First-principles data

Task: estimate the PBEsol result for Pb3ZrHfSnO9 (space group Pm).
Answer: calculated minimum vertical band gap 2.839 eV

Q: What does r2SCAN give for BaMnSO2 (space group P4/mmm)?
A: The maximum site-projected spin moment is 2.790 Bohr magnetons.

Q: What does MACE-MPA-0 (machine-learned potential) give for Pt3IrSi4 (space group Pm) (+3% biaxial strain in the (001) plane)?
A: The volume is 15.5 Å³ per atom.

Task: estimate the PBEsol result for ordered Sc0.75In0.25N (space group C2/m).
Answer: lattice parameter a 10.55 angstrom, b lattice parameter 3.202 angstrom, unit-cell parameter c 5.525 angstrom, density 5.518 g/cc, mean nearest-neighbor separation 2.217 angstrom and cell angle beta (conventional cell) 99.73 degrees

Q: What does PBEsol give for ZrNb3 (space group Cmmm) ((001) biaxial strain, ε = +1.2%)?
A: The lattice parameter a is 3.337 angstrom, the b lattice parameter is 4.836 angstrom, the unit-cell parameter c is 9.200 angstrom, the density is 8.274 g/cc, the mean nearest-neighbor separation is 2.785 angstrom and the shortest Zr nearest-neighbour distance is 2.938 angstrom.

Task: estimate the PBE+D3(BJ) result for TaW3Se8 (space group Pmm2) (biaxially strained by +3% in the (010) plane, cell otherwise fixed) (remark: doubtful).
Answer: DOS within ~0.4 eV of EF 0.250 states/eV per atom

Q: What does SevenNet-0 (machine-learned potential) give for Zn5HgSe6 (space group P3m1)?
A: The bulk modulus is 54 GPa.

Task: estimate the MACE-MPA-0 (machine-learned potential) result for Na2ZnGeO4 (space group Pmm2) (remark: without LO-TO splitting).
Answer: maximum zone-center phonon frequency (no LO-TO splitting) 574 1/cm

Task: estimate the HSE06 result for CrMoCN (space group P3m1).
Answer: maximum site-projected spin moment 1.498 Bohr magnetons

Task: estimate the PBE+U result for KCoZn3F9 (space group Cc).
Answer: magnetic moment per atom 0.21 Bohr magnetons per atom

Task: estimate the MACE-MPA-0 (machine-learned potential) result for NbTi3Si2Ge2 (space group Pmmm) (+1.5% shear, axes [001] and [010]).
Answer: strain energy Es 0.180 meV atom⁻¹ and shear stress 0.242 GPa

Q: What does PBE give for In3GaO6 (space group R3) (-1% biaxial strain in the (0001) plane)?
A: The lattice parameter a is 5.400 angstrom, the unit-cell parameter c is 14.58 angstrom, the density is 6.900 g/cc, the mean nearest-neighbor separation is 2.068 angstrom, the shortest In nearest-neighbour distance is 2.125 angstrom and the distance from In to its farthest first-shell neighbor is 2.302 angstrom.

Task: estimate the r2SCAN+D4 result for hexagonal GaTe (space group P63/mmc).
Answer: calculated minimum vertical band gap 0.975 eV
When GaTe (P63/mmc) is measured, the smallest direct gap is 1.45 eV (film, optical transmission).

Q: What does HSEsol give for a 2D sheet of NiSnO2Cl2 (+1.5% uniaxial strain along the shortest lattice vector, other dimensions fixed)?
A: The magnetic moment per atom is 0.33 Bohr magnetons per atom.

Task: estimate the PBE+D3(BJ) result for VZr2S2Se4 (space group C2/m).
Answer: average distance from the Zr site to its 6 nearest neighbors 2.643 angstrom

Task: estimate the PET-OMAD-S (machine-learned potential) result for TiMo3CN3 (space group P3m1).
Answer: wavenumber of the lowest-lying optical phonon at the Brillouin zone centre (negative if imaginary) 119.6 1/cm